How well do first-principles methods describe GdB6 (Pm-3m)?

Young's modulus
- expt.: 209 GPa (polycrystal, 96.7% dense)
- calculated, vdW-DF2: 247 GPa
- calculated, rVV10: 247 GPa
- calculated, HSE: 257 GPa
- calculated, GGA-PBEsol: 246 GPa
- calculated, vdW-DF3-opt2: 248 GPa
- calculated, BEEF-vdW: 246 GPa
- calculated, GGA-PBE: 244 GPa
- calculated, PBE0: 258 GPa
- calculated, LDA: 260 GPa
- calculated, r2SCAN0: 273 GPa
- calculated, r2SCAN+D4: 264 GPa
- calculated, r²SCAN: 258 GPa
- calculated, B3LYP: 254 GPa
- calculated, RPBE: 234 GPa